r2SCAN+D3(BJ) gives Si2GeO6 (C222) an atomic volume of 14 A^3/atom. B3LYP predicts that a 2D sheet of WSeTe (R3m) (1 monolayer) has a computed band gap of 2.4 eV. DFT-PBEsol gives a neutral Al antisite on the Ni site in Ni2TiAl (Fm-3m) (32-atom supercell) an average outward movement of the atoms coordinating the defect site of 0.082 Å and a max. displacement of host atoms of 0.084 Å. rev-vdW-DF2 predicts that a Bi-on-Se substitution in Mo2SeTe3 (P3m1) (1 out of 4) has an energy of substitution of 1.8 eV. DFT-PBEsol gives the neutral C vacancy (next to 3 Si and 1 Ta) in TaSiC2 (R3m) (28-atom supercell, elemental reference states) a formation enthalpy of 1.4 eV. PET-OMat-S (machine-learned potential) predicts that the (100) surface of CeIr2Si2 (I4/mmm) (4.1 Å film) has a surface energy of 1.7 J m⁻². DFT-PBE predicts that the (001) surface plane of Ni2Cu3 (C2/m) (8.0 Å thick film) (remark: doubtful) has a density of states within about 0.2 eV of the Fermi energy of 1.069 states/eV per atom. Experiment gives bulk AlH3 (R-3c) an optical gap of 3.72 eV (powder, UV-vis diffuse reflectance absorption edge). DFT-HSE06 gives the (11-20) surface of AlH3 (R-3c) (11.0 Å film) a computed band gap of 3.1 eV. DFT-PBE predicts that the (010) surface plane of TiNbSi4 (Amm2) (3.5 Å thick film) (remark: doubtful: it includes the strain energy of another functional's geometry) has a surface energy of 2.0 J m⁻². DFT-PBEsol predicts that the (11-20) surface plane of HgZnTe2 (R3m) (8.9 Å thick film) has an electron affinity of 4.0 eV. vdW-DF-C09 predicts that Zn2STe (P3m1) has an atomic volume of 23 A^3/atom. DFT-PBE gives LaYAg2W4O16 (C2) (remark: doubtful) an average electron effective mass of 1.37 mₑ. DFT (LDA) gives VNiSi (F-43m) a computed band gap of 0.0 eV. RPBE predicts that a Se-on-I substitution in Sr2H3I (P-3m1) (1 out of 4) (remark: doubtful: the moment doesn't fit the electron count, so bands are partly filled on this k-mesh) has a total spin magnetic moment of the cell of 0.541 Bohr magnetons and a highest spin moment of any atom of 0.025 Bohr magnetons. PBE+D3(BJ) gives the (11-20) surface plane of LaAgO2 (P63/mmc) (3.8 Å thick film) (remark: doubtful: it includes the strain energy of another functional's geometry) a surface energy of 0.9 J m⁻². DFT-PBEsol gives the (0001) surface of HfZr3 (P63/mmc) (5.1 Å film) a density of states within about 0.2 eV of the Fermi energy of 1.630 states/eV per atom.